Computed values

Q: What does DFT-PBEsol give for Sr2CaGa3Sn3H3 (space group R3)?
A: The elastic tensor component C13 is 20.31 GPa, the elastic tensor component C33 is 55.06 GPa, the elastic tensor component C44 is 31.56 GPa, the polycrystalline Poisson's ratio ν (Hill average) is 0.202, the polycrystalline longitudinal elastic wave velocity v_l is 4.136 km s⁻¹ and the shear sound speed (polycrystalline) is 2.529 km s⁻¹.

Task: estimate the DFT-PBEsol result for YAlN2 (space group R-3m).
Answer: elastic tensor component C13 97.36 GPa, elastic tensor component C33 419.3 GPa, elastic tensor component C44 107.8 GPa, polycrystalline Poisson's ratio ν (Hill average) 0.282, polycrystalline longitudinal elastic wave velocity v_l 7.930 km s⁻¹ and shear sound speed (polycrystalline) 4.367 km s⁻¹

Task: estimate the DFT-PBE result for NaAgClBr (space group R3m).
Answer: elastic tensor component C13 21.64 GPa, elastic tensor component C33 37.68 GPa and elastic tensor component C44 4.67 GPa

Q: What does DFT (LDA) give for MgScS2I (space group I-4m2)?
A: The elastic tensor component C13 is 52.92 GPa, the elastic tensor component C33 is 93.20 GPa, the elastic tensor component C44 is 11.29 GPa, the polycrystalline Poisson's ratio ν (Hill average) is 0.415, the polycrystalline longitudinal elastic wave velocity v_l is 4.666 km s⁻¹ and the shear sound speed (polycrystalline) is 1.778 km s⁻¹.

Q: What does DFT (LDA) give for LiYTe2 (space group R-3m)?
A: The elastic tensor component C13 is 22.86 GPa, the elastic tensor component C33 is 62.81 GPa, the elastic tensor component C44 is 21.91 GPa, the polycrystalline Poisson's ratio ν (Hill average) is 0.244, the polycrystalline longitudinal elastic wave velocity v_l is 3.660 km s⁻¹ and the shear sound speed (polycrystalline) is 2.131 km s⁻¹.

Task: estimate the DFT-PBEsol result for Sn3PtS8 (space group R-3m).
Answer: elastic tensor component C13 20.66 GPa, elastic tensor component C33 104.4 GPa and elastic tensor component C44 27.19 GPa

Task: estimate the DFT-r2SCAN result for AlB2-type tantalum diboride.
Answer: elastic tensor component C13 208.7 GPa, elastic tensor component C33 465.8 GPa, elastic tensor component C44 215.8 GPa, polycrystalline Poisson's ratio ν (Hill average) 0.235, polycrystalline longitudinal elastic wave velocity v_l 6.919 km s⁻¹ and shear sound speed (polycrystalline) 4.072 km s⁻¹

Q: What does DFT-r2SCAN give for ε-TiH2 (space group I4/mmm)?
A: The elastic tensor component C13 is 128.6 GPa, the elastic tensor component C33 is 167.5 GPa, the elastic tensor component C44 is 15.74 GPa, the polycrystalline Poisson's ratio ν (Hill average) is 0.441, the polycrystalline longitudinal elastic wave velocity v_l is 6.701 km s⁻¹ and the shear sound speed (polycrystalline) is 2.179 km s⁻¹.

Task: estimate the DFT-PBE result for CdZn5S5Se (space group P3m1).
Answer: elastic tensor component C13 37.68 GPa, elastic tensor component C33 122.2 GPa, elastic tensor component C44 23.55 GPa, polycrystalline Poisson's ratio ν (Hill average) 0.307, polycrystalline longitudinal elastic wave velocity v_l 4.819 km s⁻¹ and shear sound speed (polycrystalline) 2.541 km s⁻¹

Task: estimate the DFT-PBEsol result for TaIrCo2 (space group P4/mmm).
Answer: elastic tensor component C13 204.3 GPa, elastic tensor component C33 441.9 GPa, elastic tensor component C44 206.9 GPa, Drude ħω_p (rms average over x, y and z) 4.530 eV, bare in-plane plasma frequency ω_p,ab 4.321 eV and free-carrier plasma energy in the c direction 4.922 eV

Task: estimate the revPBE+D3(BJ) result for Tl (space group P63/mmc).
Answer: elastic tensor component C13 24.96 GPa, elastic tensor component C33 59.95 GPa, elastic tensor component C44 10.57 GPa and polycrystalline Poisson's ratio ν (Hill average) 0.390
Experimentally, Tl (P63/mmc) has a C13 of 29.9 GPa (hexagonal, single crystal, 298 K), a C33 of 52.8 GPa (single crystal, 300 K, ultrasonic pulse-echo), a C44 of 7.2 GPa (hexagonal, single crystal, 298 K) and a Poisson's ratio of 0.45 (polycrystal, 295 K).

Q: What does DFT-PBEsol give for Li2LuInO4 (space group I-4m2)?
A: The elastic tensor component C13 is 73.30 GPa, the elastic tensor component C33 is 70.00 GPa, the elastic tensor component C44 is 70.49 GPa, the VRH shear modulus G is 51.00 GPa and the aggregate Young's modulus Y (VRH) is 131.1 GPa.

Q: What does PBE+D3(BJ) give for In4Se3S (space group P3m1)?
A: The elastic tensor component C13 is 14.56 GPa, the elastic tensor component C33 is 36.89 GPa, the elastic tensor component C44 is 11.16 GPa and the polycrystalline Poisson's ratio ν (Hill average) is 0.270.

Task: estimate the DFT-r2SCAN result for TiSiC2 (space group R3m).
Answer: elastic tensor component C13 99.04 GPa, elastic tensor component C33 386.7 GPa, elastic tensor component C44 35.97 GPa and polycrystalline Poisson's ratio ν (Hill average) 0.321

Q: What does DFT-PBE give for vanadium borate (space group R-3c) (on the lattice of AlBO3)?
A: The elastic tensor component C13 is 224.7 GPa, the elastic tensor component C33 is 316.4 GPa, the elastic tensor component C44 is 116.8 GPa, the maximum atom-resolved spin moment is 1.508 μB, the polycrystalline Poisson's ratio ν (Hill average) is 0.333 and the polycrystalline longitudinal elastic wave velocity v_l is 9.983 km s⁻¹.

Task: estimate the DFT-PBEsol result for In2AlP2As (space group P3m1).
Answer: elastic tensor component C13 38.38 GPa, elastic tensor component C33 130.3 GPa, elastic tensor component C44 28.56 GPa, polycrystalline Poisson's ratio ν (Hill average) 0.290, Vickers hardness (empirical model) 5.016 GPa and polycrystalline longitudinal elastic wave velocity v_l 5.029 km s⁻¹

Q: What does DFT-PBE give for LuBi2O4Cl (space group P4/mmm)?
A: The elastic tensor component C13 is 25.09 GPa, the elastic tensor component C33 is 80.35 GPa, the elastic tensor component C44 is 17.16 GPa, the polycrystalline Poisson's ratio ν (Hill average) is 0.283, the polycrystalline longitudinal elastic wave velocity v_l is 3.709 km s⁻¹ and the shear sound speed (polycrystalline) is 2.041 km s⁻¹.

Task: estimate the PBE+D3(BJ) result for Al2SeS (space group R3m).
Answer: elastic tensor component C13 10.15 GPa, elastic tensor component C33 36.13 GPa, elastic tensor component C44 8.94 GPa and polycrystalline Poisson's ratio ν (Hill average) 0.249

Task: estimate the DFT-PBEsol result for TiTaRu2 (space group P4/mmm).
Answer: elastic tensor component C13 222.0 GPa, elastic tensor component C33 320.7 GPa and elastic tensor component C44 94.93 GPa

Q: What does GFN1-xTB (tight binding) give for CSi13 (space group R3)?
A: The elastic tensor component C13 is 54.18 GPa, the elastic tensor component C33 is 186.8 GPa, the elastic tensor component C44 is 46.29 GPa, the polycrystalline Poisson's ratio ν (Hill average) is 0.274, the Vickers hardness (empirical model) is 7.853 GPa and the polycrystalline longitudinal elastic wave velocity v_l is 8.650 km s⁻¹.

Task: estimate the DFT (LDA) result for Ga3Al3PAs5 (space group P3m1) (on the lattice of In3Al3PAs5).
Answer: elastic tensor component C13 12.30 GPa, elastic tensor component C33 109.3 GPa, elastic tensor component C44 35.63 GPa, polycrystalline Poisson's ratio ν (Hill average) 0.159, polycrystalline longitudinal elastic wave velocity v_l 4.992 km s⁻¹ and shear sound speed (polycrystalline) 3.179 km s⁻¹

Task: estimate the DFT (LDA) result for YScGaN3 (space group P3m1).
Answer: elastic tensor component C13 111.2 GPa, elastic tensor component C33 396.9 GPa and elastic tensor component C44 86.18 GPa

Q: What does PBE+D3(BJ) give for Al4SeS3 (space group P3m1)?
A: The elastic tensor component C13 is 9.79 GPa, the elastic tensor component C33 is 38.74 GPa, the elastic tensor component C44 is 8.97 GPa and the polycrystalline Poisson's ratio ν (Hill average) is 0.250.

Q: What does vdW-DF2 give for HfWSi (space group P3m1)?
A: The elastic tensor component C13 is 120.3 GPa, the elastic tensor component C33 is 225.1 GPa, the elastic tensor component C44 is 78.04 GPa, the polycrystalline Poisson's ratio ν (Hill average) is 0.369, the polycrystalline longitudinal elastic wave velocity v_l is 4.092 km s⁻¹ and the shear sound speed (polycrystalline) is 1.867 km s⁻¹.

Q: What does DFT-PBEsol give for LiCu2 (space group P-3m1)?
A: The elastic tensor component C13 is 33.39 GPa, the elastic tensor component C33 is 177.0 GPa, the elastic tensor component C44 is 23.66 GPa, the polycrystalline Poisson's ratio ν (Hill average) is 0.324, the polycrystalline longitudinal elastic wave velocity v_l is 4.742 km s⁻¹ and the shear sound speed (polycrystalline) is 2.421 km s⁻¹.

Task: estimate the DFT-PBE result for SnSi4C5 (space group P3m1).
Answer: elastic tensor component C13 54.83 GPa, elastic tensor component C33 477.4 GPa and elastic tensor component C44 124.4 GPa

Q: What does DFT (LDA) give for GaAlS3 (space group R-3)?
A: The elastic tensor component C13 is 59.73 GPa, the elastic tensor component C33 is 174.6 GPa, the elastic tensor component C44 is 32.65 GPa, the polycrystalline Poisson's ratio ν (Hill average) is 0.321, the polycrystalline longitudinal elastic wave velocity v_l is 6.546 km s⁻¹ and the shear sound speed (polycrystalline) is 3.364 km s⁻¹.

Q: What does DFT-PBEsol give for Sc2InGaSe6 (space group R3)?
A: The elastic tensor component C13 is 50.85 GPa, the elastic tensor component C33 is 96.80 GPa, the elastic tensor component C44 is 21.48 GPa, the polycrystalline Poisson's ratio ν (Hill average) is 0.355, the polycrystalline longitudinal elastic wave velocity v_l is 4.339 km s⁻¹ and the shear sound speed (polycrystalline) is 2.059 km s⁻¹.

Task: estimate the PBE+D3 result for GaBAsSb (space group R3m).
Answer: elastic tensor component C13 27.93 GPa, elastic tensor component C33 187.8 GPa, elastic tensor component C44 49.18 GPa, polycrystalline Poisson's ratio ν (Hill average) 0.198, Vickers hardness (empirical model) 8.645 GPa and polycrystalline longitudinal elastic wave velocity v_l 5.253 km s⁻¹

Q: What does DFT (LDA) give for titanium (space group P6/mmm)?
A: The elastic tensor component C13 is 66.56 GPa, the elastic tensor component C33 is 264.7 GPa, the elastic tensor component C44 is 53.42 GPa, the polycrystalline Poisson's ratio ν (Hill average) is 0.295, the polycrystalline longitudinal elastic wave velocity v_l is 6.425 km s⁻¹ and the shear sound speed (polycrystalline) is 3.467 km s⁻¹.
In the lab, Ti (P6/mmm) shows a C13 of 60.8 GPa (300 K, measured polycrystal stiffness), a C33 of 228.4 GPa (300 K, measured polycrystal stiffness) and a C44 of 70.5 GPa (300 K, measured polycrystal stiffness). In the lab, Ti (P63/mmc) shows a Poisson's ratio of 0.34 (>99% pure) and a transverse speed of sound of 3182 m/s (293 K). In the lab, Ti (hcp, P63/mmc) shows a longitudinal speed of sound of 6.067 km/s (polycrystal, textured rolled and annealed plate).

Task: estimate the rev-vdW-DF2 result for diindium pentatelluride (space group I4/m).
Answer: elastic tensor component C13 9.07 GPa, elastic tensor component C33 52.01 GPa, elastic tensor component C44 12.65 GPa, polycrystalline Poisson's ratio ν (Hill average) 0.205, polycrystalline longitudinal elastic wave velocity v_l 2.627 km s⁻¹ and shear sound speed (polycrystalline) 1.600 km s⁻¹

Q: What does DFT-PBE give for K6ZnTe4 (space group P63mc)?
A: The elastic tensor component C13 is 10.45 GPa, the elastic tensor component C33 is 19.39 GPa, the elastic tensor component C44 is 7.84 GPa, the polycrystalline Poisson's ratio ν (Hill average) is 0.286, the polycrystalline longitudinal elastic wave velocity v_l is 2.896 km s⁻¹ and the shear sound speed (polycrystalline) is 1.584 km s⁻¹.